Calculated properties

| compound | symmetry | system | measured | theory | result |
|---|---|---|---|---|---|
| CGa2NbTa3 | Fd-3m | - | - | r2SCAN | E_f -0.5 eV/atom |
| Ba4O7 | P4mm | - | - | HSE06 | calculated E_g^dir 3.68 eV; density 5.59 g/cm³; decomposition energy ΔE_d (compound minus competing phases) -1 meV/atom |
| AlGaO3 | R-3 | neutral O vacancy (V_O), O-rich conditions | - | HSE06 | E_form 5.6 eV |
| F6O6Sb4Zn3 | I-43m | - | volume = 14.14 Å³/atom (293 K, diffraction) | HSE06 | volume 15 Å³ per atom |
| Cu2O3Si | P6_3/m | - | - | HSE06 | calculated E_g^dir 3.07 eV |
| Al3FeNbSc (110) surface | Cm | - | - | r2SCAN | E_surf 1.7 J/m^2 |
| Ba3GaO (110) surface | Pm-3m | - | - | r2SCAN | E_surf 0.4 J/m^2 |
| Li2SnO3 (lithium stannate) | C2/c | - | - | r2SCAN | bulk modulus K 112 GPa |